DFT results

We ran r2SCAN on Pr3NiSn2 [Pnma] (remark: 4f moments left out; the magnetic order is undecided) and found that its maximum atomic magnetic moment μ_max is 0.11 μ_B, its saturation magnetisation μ_0M_s is 0.07 T and its magnitude of the spin polarization at the Fermi level is 44 %.
When Sr5Ti5O13 [P4/m] is calculated with r2SCAN (remark: the magnetic order is undecided), the maximum atomic magnetic moment μ_max is 0.41 μ_B, the saturation magnetisation μ_0M_s is 0.16 T, the magnitude of the spin polarization at the Fermi level is 89 % and the lowest energy among non-FM spin configurations, referenced to FM is 2 meV per magnetic atom.
We ran r2SCAN on hcp yttrium [P63/mmc] and found that its maximum atomic magnetic moment μ_max is 0.41 μ_B, its saturation magnetisation μ_0M_s is 0.24 T, its magnitude of the spin polarization at the Fermi level is 7 % and its lowest energy among non-FM spin configurations, referenced to FM is 6 meV per magnetic atom.
We ran r2SCAN on La5Si3O13 [P63/m] and found that its maximum atomic magnetic moment μ_max is 0.17 μ_B, its saturation magnetisation μ_0M_s is 0.00 T and its lowest energy among non-FM spin configurations, referenced to FM is -2 meV per magnetic atom.
When Ag16Hg7RhGe8S32 [P1] is calculated with r2SCAN, the maximum atomic magnetic moment μ_max is 1.56 μ_B, the saturation magnetisation μ_0M_s is 0.00 T and the lowest energy among non-FM spin configurations, referenced to FM is -2 meV per magnetic atom.
We ran r²SCAN+rVV10 on NiCrTe4 [C2/m] and found that its maximum atomic magnetic moment μ_max is 2.94 μ_B, its saturation magnetisation μ_0M_s is 0.00 T, its magnitude of the spin polarization at the Fermi level is 0.00 % and its lowest energy among non-FM spin configurations, referenced to FM is -31 meV per magnetic atom.
When Ni3Ir2 [R-3m] is calculated with r2SCAN, the maximum atomic magnetic moment μ_max is 0.95 μ_B, the saturation magnetisation μ_0M_s is 0.67 T, the magnitude of the spin polarization at the Fermi level is 36 % and the lowest energy among non-FM spin configurations, referenced to FM is 16 meV per magnetic atom.
When MgNi3O4 [Pm-3m] is calculated with r²SCAN+U, the maximum atomic magnetic moment μ_max is 1.65 μ_B, the saturation magnetisation μ_0M_s is 0.00 T and the lowest energy among non-FM spin configurations, referenced to FM is -119 meV per magnetic atom.
When Sc3MgAl [Cmcm] is calculated with r2SCAN, the maximum atomic magnetic moment μ_max is 0.39 μ_B, the saturation magnetisation μ_0M_s is 0.10 T and the magnitude of the spin polarization at the Fermi level is 1 %.
When KBa [R-3m] is calculated with r2SCAN, the maximum atomic magnetic moment μ_max is 0.06 μ_B, the saturation magnetisation μ_0M_s is 0.00 T, the magnitude of the spin polarization at the Fermi level is 0.00 % and the lowest energy among non-FM spin configurations, referenced to FM is -13 meV per magnetic atom.
We ran r2SCAN on Mn10Ge3Si3 [Amm2] and found that its maximum atomic magnetic moment μ_max is 3.35 μ_B, its saturation magnetisation μ_0M_s is 1.60 T, its magnitude of the spin polarization at the Fermi level is 16 % and its lowest energy among non-FM spin configurations, referenced to FM is 27 meV per magnetic atom.
We ran r2SCAN on Fe7Rh [Im-3m] and found that its maximum atomic magnetic moment μ_max is 2.95 μ_B, its saturation magnetisation μ_0M_s is 2.40 T, its magnitude of the spin polarization at the Fermi level is 69 % and its lowest energy among non-FM spin configurations, referenced to FM is 176 meV per magnetic atom.
We ran PBEsol on LaMnSi [P4/nmm] and found that its maximum atomic magnetic moment μ_max is 1.75 μ_B, its saturation magnetisation μ_0M_s is 0.35 T, its magnitude of the spin polarization at the Fermi level is 71 % and its lowest energy among non-FM spin configurations, referenced to FM is 11 meV per magnetic atom. In experiments on LaMnSi (P4/nmm), the ordered moment is 3.27 μB (powder, for Mn, 1.4 K, neutron diffraction) and the saturation moment per atom is 0.08 μB (PbFCl type).
We ran r2SCAN on CeNiGa2 [Cmmm] (remark: the magnetic order is undecided) and found that its maximum atomic magnetic moment μ_max is 0.86 μ_B, its saturation magnetisation μ_0M_s is 0.00 T, its magnitude of the spin polarization at the Fermi level is 0.00 % and its lowest energy among non-FM spin configurations, referenced to FM is -3 meV per magnetic atom.
When Sc6Al2N [Fm-3m] is calculated with r2SCAN (remark: the magnetic order is undecided), the maximum atomic magnetic moment μ_max is 0.06 μ_B, the saturation magnetisation μ_0M_s is 0.06 T, the magnitude of the spin polarization at the Fermi level is 2 % and the lowest energy among non-FM spin configurations, referenced to FM is 1 meV per magnetic atom.
We ran r2SCAN on FeAlO4 [P21/c] and found that its maximum atomic magnetic moment μ_max is 2.21 μ_B, its saturation magnetisation μ_0M_s is 0.00 T and its lowest energy among non-FM spin configurations, referenced to FM is -12 meV per magnetic atom.